First-principles data

strontium dioxide (space group Immm, No. 71), +1% [100] uniaxial strain
functional: r2SCAN meta-GGA
cell volume per atom: 15.3 Å³/atom
measured: unstrained SrO2 (I4/mmm): volume 13.76 Å³/atom (diffraction)

TiNbCr4 (space group F-43m, No. 216)
functional: MS-B86bl
cell volume per atom: 13.4 Å³/atom

BaAgGa (space group P4/nmm)
functional: HSEsol
cell volume per atom: 28.3 Å³/atom

BaPtAs2O8 (space group C2/m, No. 12)
functional: SevenNet-l3i5+D3(BJ) (machine-learned potential)
cell volume per atom: 14.7 Å³/atom

ordered Sc0.6Ga0.2Al0.2N (space group R3m, No. 160)
functional: r2SCAN meta-GGA
cell volume per atom: 13.0 Å³/atom

Sn2Zn2SSe3 (space group R3m)
functional: HISS+SOC
cell volume per atom: 29.0 Å³/atom

Ti3SO5 (space group P31m, No. 157)
functional: r2SCAN+D3(BJ)-ATM
cell volume per atom: 14.1 Å³/atom

TiPt5P (space group P4/mmm, No. 123)
functional: r2SCAN+rVV10
cell volume per atom: 15.0 Å³/atom

CdSnPSb (space group I2_12_12_1, No. 24)
functional: DFT-LDA
cell volume per atom: 28.3 Å³/atom

MoVTe4 (space group P-6m2, No. 187)
functional: rVV10
cell volume per atom: 26.6 Å³/atom

Si3Se4 (space group C2/m)
functional: r2SCAN meta-GGA
cell volume per atom: 21.1 Å³/atom

V5Mo (space group Cmmm)
functional: HSE06 hybrid DFT
cell volume per atom: 13.4 Å³/atom

Y6C3Se2S (space group C2/m, No. 12), under biaxial strain of +0.5% in the (001) plane
functional: DFT (PBEsol)
cell volume per atom: 19.3 Å³/atom

V4RhAu3 (space group I4/mmm, No. 139)
functional: HSE12
remark: doubtful: a missing or small moment may come from starting with too little spin, or none
cell volume per atom: 14.5 Å³/atom

Cd2SrWO6 (space group C2/m)
functional: PET-MAD-S 1.6 (machine-learned potential)
cell volume per atom: 13.8 Å³/atom

BaHfAs2O8 (space group C2/m)
functional: SevenNet-0+D3(BJ) (machine-learned potential)
cell volume per atom: 16.0 Å³/atom

Al2Te5 (space group I4/m)
functional: PET-OMAD-S (machine-learned potential)
cell volume per atom: 30.4 Å³/atom

ordered Ba1.5Sr0.5BeAs2 (space group Cm, No. 8)
functional: PET-MAD-S 1.6 (machine-learned potential)
cell volume per atom: 29.6 Å³/atom

RbTaSCl4 (space group C2, No. 5)
functional: DFT-LDA
cell volume per atom: 24.5 Å³/atom

LiRbS (space group P42/mmc)
functional: PET-OMAD-S (machine-learned potential)
cell volume per atom: 29.3 Å³/atom
measured: LiRbS (P4/nmm): volume 23.67 Å³/atom (diffraction)

ScMoV4 (space group F-43m, No. 216)
functional: rMS-RPBEl
cell volume per atom: 15.3 Å³/atom

Ti4RhAg (space group P4/mmm, No. 123)
functional: r2SCAN+SOC
cell volume per atom: 16.2 Å³/atom

Bi2Te3-type In2Te3 (space group R-3m)
functional: optB88-vdW
cell volume per atom: 32.5 Å³/atom
measured: In2Te3 (F-43m): volume 35.18 Å³/atom (diffraction)

MoRh2Cu (space group I4/mmm)
functional: DFT (PBEsol)
remark: doubtful: it relaxed to a cell whose proportions differ from the given one's by over 8%
cell volume per atom: 13.4 Å³/atom

Sr2Au4ZnAgAl4 (space group C2/m), at 1 GPa
functional: HSE06 hybrid DFT
cell volume per atom: 20.9 Å³/atom

YAuSi (space group P63mc)
functional: r2SCAN meta-GGA
cell volume per atom: 20.7 Å³/atom
measured: volume 20.03 Å³/atom (diffraction)

CaSb2ZrO6 (space group R3, No. 146)
functional: TM
cell volume per atom: 15.9 Å³/atom

Nb2Ge3 (space group I4/mmm, No. 139)
functional: r2SCAN+SOC
cell volume per atom: 16.4 Å³/atom

K2Li2ThO4 (space group C2/m, No. 12)
functional: MACE-MPA-0 (machine-learned potential)
cell volume per atom: 16.2 Å³/atom

In3AlSbN3 (space group Pmm2, No. 25)
functional: HSE12+SOC
cell volume per atom: 17.7 Å³/atom

Sr2TeI2 (space group P-3m1, No. 164), under biaxial strain of -1% in the (0001) plane
functional: r2SCAN+D3(BJ)
cell volume per atom: 41.7 Å³/atom

K2SnNbO6 (space group Fm-3m, No. 225)
functional: SCAN
cell volume per atom: 13.3 Å³/atom